First-principles data

| Crystal | Space group | Case | Theory | Remark | Result | experiment |
|---|---|---|---|---|---|---|
| cubic CaYPt$_{2}$ | Fm$\bar{3}$m | - | r2SCAN | - | solar absorptance α$_{s}$ (flat surface) 36 %; plasmonic quality factor −ε$_{1}$/ε$_{2}$ at 633 nm 0.92; optical reflectivity at a wavelength of 633 nm 69 %; daylight transmittance at a film thickness of 10 nm 42 %; polarization contrast in reflectance at 633 nm 0 points; ratio of the second-largest to the largest principal plasma energy 1 | - |
| tetragonal LaTc$_{2}$Si$_{2}$ | I4/mmm | - | r2SCAN | - | ΔH$_{f}$ -0.62 eV/atom | - |
| rhombohedral MgH$_{2}$ | R3 | - | r2SCAN | - | calculated E$_{g}$ 4.50 eV | - |
| monoclinic LaBiNb$_{2}$O$_{8}$ | C2 | - | PBEsol | - | ρ$_{calc}$ 6.90 g/cm³ | - |
| PdBe2B | P-3m1 | - | r2SCAN | - | atomic volume 10.0 Å3/atom | - |
| monoclinic PtBeSi$_{3}$ | Cm | - | r2SCAN | - | ΔH$_{f}$ -0.17 eV/atom | - |
| orthorhombic K$_{2}$TiS$_{3}$ | Cmcm | - | r2SCAN | - | r2SCAN high-frequency relative permittivity 4.82 | - |
| hexagonal TiMoNi$_{6}$ | P$\bar{6}$m2 | - | PBEsol | - | electron-phonon resistivity at 300 K 22.4 μΩ cm | - |
| rhombohedral ScRhCu$_{3}$Zn | R3m | - | r2SCAN | - | ΔH$_{f}$ -0.35 eV/atom | - |
| Ta2O5 | C2 | - | r2SCAN | - | atomic volume 11.2 Å3/atom | Ta2O5 (Pmmm): volume 12.73 Å³/atom (diffraction) |
| Bi2ThO5 | C2/m | - | r2SCAN | - | ΔH$_{f}$ -2.32 eV/atom | - |
| rhombohedral BaSeCl$_{6}$ | R$\bar{3}$m | - | r²SCAN+rVV10 | - | ρ$_{calc}$ 3.40 g/cm³; E$_{compound}$ − E$_{competing}$ phases 62 meV atom⁻¹; E$_{coh}$ 2.98 eV/atom | - |
| tetragonal Na$_{2}$AlBS$_{4}$ | I$\bar{4}$2m | - | r2SCAN | - | ΔH$_{f}$ -0.98 eV/atom | - |
| B4COCl6 | R3m | - | the Bethe-Salpeter equation (on r²SCAN's bands) | - | total oscillator strength of the lowest bright exciton 0.15 per nm³; singlet–triplet energy gap ΔE$_{ST}$ 295.6 meV; lowest singlet exciton binding energy from the Bethe–Salpeter equation 2.461 eV; energy of the first bright exciton relative to the lowest singlet exciton 160 meV | - |
| cubic ScNbTc$_{4}$ | F$\bar{4}$3m | - | r2SCAN | - | total magnetic moment per atom 0.00 μ_B/atom | - |
| tetragonal Rb$_{2}$AuTl | I4/mmm | spin polarisation off | r2SCAN | - | atomic volume 37.8 Å3/atom | - |
| layered perovskite Ca$_{3}$Ti$_{2}$O$_{7}$ | - | - | r2SCAN | - | ε$_{s}$ 74.0 | static permittivity 55 (ceramic, 298 K, at 1 MHz) |
| orthorhombic TiTa$_{3}$B$_{4}$ | Pmm2 | - | r²SCAN+rVV10 | - | solar absorptance α$_{s}$ (flat surface) 45 %; plasmonic quality factor −ε$_{1}$/ε$_{2}$ at 633 nm 0.00; optical reflectivity at a wavelength of 633 nm 53 %; polarization contrast in reflectance at 633 nm 3 points | - |
| RbH | Pm-3m | - | r2SCAN | - | m$_{e}$* 0.42 m_e | - |
| RbTlI3Br | I4mm | - | HSE06 | - | calculated E$_{g}$ 2.69 eV | - |
| orthorhombic Ta$_{2}$Si$_{3}$Te | Cmcm | - | r²SCAN+rVV10 | - | photon-energy span of the hyperbolic band 0.00 eV; C*$_{ab}$ 4; CIELAB L* 71; CIELAB red–green component 4; yellowness (b*) 1; smallest principal plasma frequency ħω_p 1.64 eV | - |
| orthorhombic Hf$_{3}$TiO$_{8}$ | Fmm2 | - | r2SCAN | - | ΔH$_{f}$ -3.65 eV/atom | - |
| Li2CaSiO4 | Cm | - | r2SCAN | - | ρ$_{calc}$ 2.88 g/cm³; E$_{compound}$ − E$_{competing}$ phases 9 meV atom⁻¹; E$_{coh}$ 5.56 eV/atom | - |
| cubic Cs$_{2}$LiAlH$_{6}$ | Fm$\bar{3}$m | - | r²SCAN+rVV10 | - | ΔH$_{f}$ -0.33 eV/atom | - |
| tetragonal Ti$_{2}$TaSi | I$\bar{4}$ | - | r2SCAN | - | atomic volume 16.3 Å3/atom | - |
| Li2FeNiH6 | Fm-3m | - | r2SCAN | the magnetic order is undecided | largest site-resolved magnetic moment 1.00 μB; magnetisation μ$_{0M}$ 0.34 T; absolute spin polarisation at the Fermi level 100 % | - |
| Zr4PdZn | Cmmm | - | r2SCAN | - | calculated E$_{g}$ 0.00 eV | - |
| triclinic N$_{3}$O$_{5}$F | P1 | - | HSE06 | - | calculated E$_{g}$ 4.02 eV | - |
| rhombohedral Li$_{2}$HfS$_{3}$ | R$\bar{3}$ | gap: G0W0 | G0W0 from r²SCAN | - | calculated lowest direct QP bandgap (G0W0, before subtracting the exciton binding energy) 3.44 eV | - |
| gamma-Sr$_{2}$GeSe$_{4}$ | - | - | r²SCAN+rVV10, averaged at 300 K | - | avg. m$_{h}$* 1.53 m_e | - |
| trigonal BiTeI | P3m1 | - | HSE06+D3 | - | atomic volume 35.6 Å3/atom | - |
| K3Li2ThP3 | C2/m | temperature: 300 | Boltzmann equation in PET-MAD, on a structure that the potential relaxed and DFT didn't | - | off-diagonal share of the lattice thermal conductivity at 300 K in an MLIP-based BTE calculation 28 %; four-phonon scattering fraction for heat-carrying phonons at 300 K (BTE, MLIP) 15 %; phonon mean free path at which the normalized cumulative κ$_{L}$ reaches 0.5 (BTE with an MLFF, T = 300 K) 11.8 nm | - |